| Formula | Space group | Functional | Shear modulus μ [GPa] | Young's modulus [GPa] | experiment |
|---|---|---|---|---|---|
| Zr3Ti5Re | P1 | r2SCAN | 48 | 126 | - |
| Sc3O4 | Pm-3m | PBEsol | 121 | 300 | - |
| Mn₂Fe₃Ni₃ | Pmm2 | r2SCAN | 69 | 181 | - |
| LaAgO₂ | R3̄m | r2SCAN | 23.1 | 64.3 | - |
| Li₂CoFeO₄ | P2/m | r²SCAN+U | 89 | 219 | - |
| Cu7MgGe8O24 | P2/m | r2SCAN | 30 | 74 | - |
| aluminum monoxycarbide | I4̄2d | r2SCAN | 89 | 227 | - |
| CsW₂(NO₂)F₁₄ | P1̄ | r²SCAN+rVV10 | 8 | 20 | - |
| CuAg₂Ge₂Si₃P₆ | I4̄2m | r2SCAN | 45 | 115 | - |
| LuWC₂ | R3̄m | r2SCAN | 190 | 457 | - |
| lithium indium telluride | P4̄m2 | r²SCAN+rVV10 | 12 | 32 | - |
| tetragonal rutile stannic oxide | - | r2SCAN | 99 | 256 | shear modulus 98 GPa (polycrystal, ultrasonic), Young's modulus 263 GPa (298 K) |
| iron diantimonide | Pnnm | r2SCAN | 64 | 152 | - |
| CoSb2-type rhodium diphosphide | - | r2SCAN | 119 | 293 | - |
| 3R-molybdenum diselenide | - | r²SCAN+rVV10 | 34 | 83 | - |
| LiGaGe2N4 | I-4 | r2SCAN | 103 | 257 | - |